formula; space group; case; method; DOS near EF (about ±0.2 eV) [states/eV per atom]; average vF [10⁵ m/s]; spin polarisation near the Fermi level [%]; maximum local spin moment [μB]; strain-induced change in total energy [meV/atom]; uniaxial tensile stress (negative in compression) [GPa]; measured
gamma′-AlNi3; Pm-3m, no. 221; uniaxially strained by -0.8% along [111]; DFT (PBEsol); 0.897; 2.377; -37.01; 0.252; 0.783; -2.882; unstrained AlNi3 (cubic Cu3Au type (L1_2), Pm-3m): ordered moment = 0.075 μB (for Ni, magnetisation)